{"compound": "Na2HgSiS4", "space_group": "I-4, no. 82", "method": "HSE06", "calculated band gap [eV]": 3.26}
{"compound": "Dy-Ga compound DyGa", "space_group": "Cmcm, no. 63", "method": "r2SCAN", "remark": "4f moments left out", "net moment [μB/atom]": 0.12}
{"compound": "K2CuAsS4", "space_group": "Fddd, no. 70", "method": "r2SCAN", "volume [Å³/atom]": 26.9}
{"compound": "chalcopyrite BeSnP2", "system": "carriers: electrons", "method": "PBEsol, with HSE06's band energies", "acoustic phonons' share of the electrons' resistance, to the nearest 5% [%]": 10, "electrons' density-of-states mass on HSE06's bands [mₑ]": 0.89}
{"compound": "V5PS3", "space_group": "Cm", "method": "r2SCAN", "density [g/cm³]": 4.93, "energy above competing phases [meV/atom]": 164, "cohesive energy [eV/atom]": 4.96, "states at Fermi level [per eV per atom]": 0.48}
{"compound": "AlN", "space_group": "Pmn21", "system": "(190) surface", "method": "r2SCAN", "surface energy [J/m2]": 2.47}
{"compound": "rubidium barium antimonide (RbBaSb)", "space_group": "P6_3/mmc, no. 194", "method": "a fit to the RPA's screening (on r²SCAN's bands)", "inverse range of the screening [Å⁻¹]": 1.12}
{"compound": "RuIr2ZnGa2Ge2", "space_group": "Pnn2", "method": "r2SCAN", "energy of formation [eV/atom]": -0.37}
{"compound": "CuAuSiTe3", "space_group": "Cc, no. 9", "method": "r2SCAN", "energy of formation [eV/atom]": -0.06}
{"compound": "TiWRe2", "space_group": "Fm-3m", "method": "r2SCAN", "width of the hyperbolic range of photon energy [eV]": 0.00, "chroma C*": 4, "lightness L*": 79, "redness a*": 3, "yellowness b*": 2, "least plasma energy over polarisations [eV]": 3.92}
{"compound": "W-Mn compound W3Mn", "space_group": "Fm-3m, no. 225", "method": "r2SCAN", "density [g/cm³]": 16.66, "energy above competing phases [meV/atom]": 166, "cohesive energy [eV/atom]": 6.62, "states at Fermi level [per eV per atom]": 0.62}
{"compound": "vasilite (Pd16S7)", "method": "anisotropic Eliashberg theory in r²SCAN", "superconducting temperature by anisotropic Eliashberg theory in r2SCAN [K]": 1.6, "measured": "superconducting temperature 1.63 K (cubic, nominal Pd2.2S)"}
{"compound": "scandium gallium sulfide (Sc5GaS4)", "space_group": "I4/m, no. 87", "system": "(310) face", "method": "r2SCAN", "surface energy [J/m2]": 0.73}
{"compound": "Ti-V-W-Zn compound Ti2V2W2Zn", "space_group": "I4/mmm, no. 139", "method": "r2SCAN", "bulk modulus [GPa]": 177}
{"compound": "delta-TaON", "method": "r2SCAN", "density [g/cm³]": 8.93, "energy above competing phases [meV/atom]": 74, "cohesive energy [eV/atom]": 7.30}
{"compound": "In6AsP5", "space_group": "P31m, no. 157", "system": "bands: hse06, direction: fastest, kelvin: 300, field: 100, length: 50", "method": "ensemble Monte Carlo (on r²SCAN's valleys corrected by HSE06)", "mean velocity of electrons over their first 50 nm at 100 kV/cm [10⁷ cm/s]": 5.42, "electron mobility along the field by Monte Carlo [cm²/(V s)]": 5400}
{"compound": "silver magnesium gallium sulfide (AgMg2GaS4)", "space_group": "I-42m, no. 121", "method": "r2SCAN", "volume [Å³/atom]": 22.1}
{"compound": "Tb4MgGa6Al6", "space_group": "Im-3m", "method": "r²SCAN, Reuss's bound at 300 K", "Reuss bulk modulus at 300 K by r2SCAN [GPa]": 72.2}
{"compound": "SrCd2As2", "space_group": "P-3m1", "system": "temperature: 300", "method": "self-consistent phonons (a learned potential corrected by r²SCAN+rVV10, on DFT's structure as the potential relaxed it when warm)", "lowest static frequency in the superlattice at 300 K by SCPH in a potential corrected to r2SCAN [cm⁻¹]": 23, "static frequency of the softest mode that doubles the cell at 300 K by SCPH in a potential corrected to r2SCAN [cm⁻¹]": 37, "static frequency of the lowest optical mode at Γ at 300 K by SCPH in a potential corrected to r2SCAN [cm⁻¹]": 61, "anharmonicity σ at 300 K by SCPH in a potential corrected to r2SCAN+rVV10": 0.25, "volume at 300 K by SCPH in a potential corrected to r2SCAN [Å³ per atom]": 25.76, "vibrational free energy at 300 K by SCPH in a potential corrected to r2SCAN [meV per atom]": -48.5}
{"compound": "lead titanium oxide (PbTiO3)", "space_group": "R3m, no. 160", "method": "HSE06", "volume [Å³/atom]": 12.5, "measured": "PbTiO3 (P4mm): volume 12.66 Å³/atom (90 K, diffraction)"}
{"compound": "(S4)(S6)(As4O6)2", "space_group": "Cm", "system": "(31-1) surface", "method": "r²SCAN+rVV10", "surface energy [J/m2]": 0.14}
{"compound": "pyrochlore Pb2Ta2O7", "space_group": "Fd-3m", "method": "HSE06", "volume [Å³/atom]": 14.0}
{"compound": "aluminum boride (Al3B5)", "space_group": "R-3m, no. 166", "method": "r2SCAN", "shear modulus [GPa]": 113, "Young's modulus [GPa]": 281}
{"compound": "Ti6Si2B", "space_group": "P-62m", "method": "r²SCAN, from the Fermi surface", "mean plasma frequency [eV]": 2.99}